Computed values

* Hg3S2Te (space group P3m1): PBEsol formation energy -0.15 eV/atom
* Rb2VCl3F (space group No. 71): PBE0-1/3 (remark: not the ground state) calculated band gap 5.30 eV
* SrNbO3 (space group Imma): HSE06 calculated band gap 0.00 eV
* LaPd2Au4 (space group No. 139): HSE12 calculated band gap 0.00 eV
* tricalcium tungstate (space group No. 12), +1.5% uniaxial strain along [100]: PBEsol mean electronic relative permittivity 4.404, long-wavelength refractive index (mean over directions) 2.099
* RuNi7 (space group No. 225): PBEsol elastic constant C44 149.1 GPa, largest spin moment on one atom 0.790 μB, Poisson's ratio (Hill average) 0.303, longitudinal speed of sound in a polycrystal 6.244 km/s, transverse speed of sound in a polycrystal 3.318 km/s, elastic Debye temperature 498.9 K
* half-Heusler ScPtSb: r2SCAN lowest optical phonon at the zone centre (negative if imaginary) 153.6 cm⁻¹, mean lattice thermal conductivity at 300 K 11.98 W/(m K), mean lattice thermal conductivity at 300 K with a single isotope of each element 12.05 W/(m K)
* Ti2MoZr6N3 (space group No. 12): r2SCAN calculated band gap 0.00 eV
* BaSnF4 (space group P4/mmm): SevenNet-l3i5 (machine-learned potential) bulk modulus 60 GPa
* V5Ni (space group No. 10), +1% biaxial strain in the (001) plane: PET-OMat-S (machine-learned potential) (remark: without LO-TO splitting) highest zone-center phonon frequency 286 cm-1
* MgYCu2Ga2 (space group P-3m1): r2SCAN resistivity from phonons at 300 K (in the basal plane) 14.07 μΩ cm, resistivity from phonons at 300 K (along c) 26.45 μΩ cm, electron-phonon coupling constant λ 0.476, electrons' mean free path at 300 K 6.974 nm
* L12 Pt3Pd, on the lattice of Pt3Ag: PET-OMat-S (machine-learned potential) lowest optical phonon at the zone centre (negative if imaginary) 104.2 cm⁻¹
* ZrHfN2 (space group No. 51): r2SCAN+D3(BJ) calculated band gap 0.00 eV
* TaNb2Mo5 (space group No. 139): HSE06 density of states within about 0.2 eV of the Fermi level 0.400 states/eV per atom
* Ga5P4As (space group R3m): GFN1-xTB (tight binding) lowest optical phonon at the zone centre (negative if imaginary) 44.82 cm⁻¹
* L12 PtCu3, -1.2% biaxial strain in the (001) plane: HSE06 lowest optical phonon at the zone centre (negative if imaginary) 136.5 cm⁻¹
* Pt6Zn2N (space group No. 123): vdW-DF density of states within about 0.2 eV of the Fermi level 0.501 states/eV per atom
* CrB-type NbB (space group Cmcm): r2SCAN lattice constant a 3.298 Å, lattice constant b 8.746 Å, lattice constant c 3.167 Å, density 7.542 g/cm³, mean distance to the nearest neighbour 2.146 Å; vs lab value: a = 3.296, b = 8.722, c = 3.165 Å (polycrystal, 295 K, powder X-ray diffraction, on the paper's own axes), density 7.5 g/cm³ (theoretical (X-ray) density)
* Zr3SSe5 (space group P3m1), at 4 GPa: LDA lowest optical phonon at the zone centre (negative if imaginary) 33.47 cm⁻¹
* ZrPd2Au (space group No. 139): PET-OMat-S (machine-learned potential) shear modulus (Hill average) 64.56 GPa, Young's modulus (Hill average) 170.8 GPa, elastic constant C11 219.3 GPa, elastic constant C12 142.0 GPa, elastic constant C13 125.7 GPa, elastic constant C33 223.0 GPa
* ReAlPb (space group No. 107): SOGGA (remark: without LO-TO splitting) highest zone-center phonon frequency 326 cm-1
* CuIn3P2Se2 (space group No. 115): r2SCAN volume 25.2 Å³/atom
* geikielite (MgTiO3) (space group R-3), -2.4% uniaxial strain along [1-100]: PBEsol volume 10.1 Å³/atom; vs lab value: unstrained MgTiO3 (R-3): volume 10.26 Å³/atom (diffraction)
* SrCd2O3 (space group Immm): LMBJ mean electron effective mass 0.34 m_e
* SrW2O6 (space group No. 12): PBEsol (remark: without LO-TO splitting) highest zone-center phonon frequency 763 cm-1
* V3Mo3Sn2 (space group No. 155), on the lattice of V3Mo3Ge2: r2SCAN resistivity from phonons at 300 K (in the basal plane) 37.29 μΩ cm, resistivity from phonons at 300 K (along c) 34.91 μΩ cm, electron-phonon coupling constant λ 0.318, electrons' mean free path at 300 K 5.484 nm
* ZnCd4In2S8 (space group No. 119): PBEsol elastic constant C33 64.06 GPa, elastic constant C44 28.34 GPa, highest zone-centre vibration of the computed cell 321.5 cm⁻¹, energy of mixing from Zn5In2S8 and Cd5In2S8 in the I-4m2 structure 3.654 meV/atom, Poisson's ratio (Hill average) 0.326, longitudinal speed of sound in a polycrystal 3.961 km/s
* LuMn2Si2 (space group No. 139): r2SCAN net magnetic moment 0.89 μB/atom
* Ca2MgH6 (space group P-3m1): PBEsol elastic constant C13 32.76 GPa, elastic constant C33 111.0 GPa, elastic constant C44 49.42 GPa, Poisson's ratio (Hill average) 0.179, longitudinal speed of sound in a polycrystal 7.500 km/s, transverse speed of sound in a polycrystal 4.688 km/s
* MgHgBe2Te4 (space group P3m1), on the lattice of CdHgBe2Te4: PBEsol calculated band gap 0.81 eV
* K2PtCl6-type rubidium hexachlorotitanate: MS1 volume 29.4 Å³/atom; vs lab value: volume 27.13 Å³/atom (diffraction)
* K2Tl2Se3S (space group No. 42): PBEsol formation energy -0.64 eV/atom